DFT results

Calculations on D022 GaMn3 (I4/mmm, No. 139) (+1% uniaxial strain parallel to [100]) with PBEsol yield a DOS within ~0.2 eV of E_F of 0.865 states/eV per atom, a mean Fermi speed of 2.800 10⁵ m/s, a spin polarization ratio near the Fermi energy of -48.80 %, a largest atomic spin magnetic moment of 2.493 μB, an E_strained − E_unstrained of 0.162 meV per atom and a longitudinal stress in uniaxial tension (+) or compression (−) of 0.487 GPa. Experimentally, unstrained GaMn3 (I4/mmm) has an ordered moment of 3 μB (powder, for Mn, neutron diffraction).

With PBEsol, we obtain for FeCoNi (Imm2) (-0.5% uniaxial strain along [010]) a DOS within ~0.2 eV of E_F of 1.129 states/eV per atom, a mean Fermi speed of 2.459 10⁵ m/s, a spin polarization ratio near the Fermi energy of -67.32 %, a largest atomic spin magnetic moment of 2.514 μB, an E_strained − E_unstrained of 0.126 meV per atom and a longitudinal stress in uniaxial tension (+) or compression (−) of -0.781 GPa.

Calculations on Hg2AsI (R3m, No. 160) with r²SCAN+D3(BJ) yield a DOS within ~0.2 eV of E_F of 0.064 states/eV per atom.

Calculations on Ge2C (P-3m1, No. 164) with SCAN yield a DOS within ~0.2 eV of E_F of 0.235 states/eV per atom.

Calculations on Ti2CN (P4/mmm, No. 123) (-0.8% uniaxial strain parallel to [100]) with PBE yield a DOS within ~0.2 eV of E_F of 0.319 states/eV per atom, a mean Fermi speed of 5.962 10⁵ m/s, an E_strained − E_unstrained of 0.937 meV per atom and a longitudinal stress in uniaxial tension (+) or compression (−) of -3.835 GPa.

Calculations on YC6 (Pm-3m, No. 221) with rSCAN yield a DOS within ~0.2 eV of E_F of 0.283 states/eV per atom.

With PBEsol, we obtain for SnNbTe4 (P3m1, No. 156) a DOS within ~0.2 eV of E_F of 0.833 states/eV per atom.

Calculations on L10 CuNi with LDA (VWN) (remark: doubtful) yield a DOS within ~0.2 eV of E_F of 1.126 states/eV per atom.

Calculations on InCu2Ag (F-43m, No. 216) (external pressure of 6 GPa) with rSCAN yield a DOS within ~0.2 eV of E_F of 0.248 states/eV per atom and a mean Fermi speed of 13.61 10⁵ m/s.

With PBEsol, we obtain for Ta2HfC3 (P-3m1, No. 164) (uniaxial strain ∥ [1-100]: -1.5%, transverse dimensions constant) a DOS within ~0.2 eV of E_F of 0.274 states/eV per atom, an E_strained − E_unstrained of 4.905 meV per atom and a longitudinal stress in uniaxial tension (+) or compression (−) of -9.280 GPa.

With PBE, we obtain for WSiC2 (P63mc, No. 186) (ε_biax = -2.4% in the (10-10) plane) a DOS within ~0.2 eV of E_F of 0.447 states/eV per atom, an E_strained − E_unstrained of 20.11 meV per atom and a mean in-plane stress σ_∥ (positive = tensile) of -11.16 GPa.

Calculations on Ge2BiGaTe5 (P3m1, No. 156) (uniaxial strain ∥ [1-100]: +3%, transverse dimensions constant) with r²SCAN+rVV10 (remark: doubtful: the cells may differ in a second way, such as a distortion that only some of them made, so their differences needn't come from the stated change) yield a DOS within ~0.2 eV of E_F of 0.325 states/eV per atom and an E_strained − E_unstrained of 2.295 meV per atom.

Calculations on TiHf4N5 (C2/m, No. 12) (applied [010]–[001] shear of +4.5%) with PBE yield a DOS within ~0.2 eV of E_F of 0.350 states/eV per atom, an E_strained − E_unstrained of 13.58 meV per atom and a σ_shear of 8.550 GPa.

With PW91, we obtain for WTiN2 (P3m1, No. 156) a DOS within ~0.2 eV of E_F of 0.227 states/eV per atom and a mean Fermi speed of 2.530 10⁵ m/s.

Calculations on ZnPtSc2 (Fm-3m, No. 225) with LDA yield a DOS within ~0.2 eV of E_F of 0.581 states/eV per atom and a mean Fermi speed of 4.244 10⁵ m/s.

With r²SCAN+rVV10, we obtain for PtWS3Te (P3m1, No. 156) a DOS within ~0.2 eV of E_F of 0.484 states/eV per atom.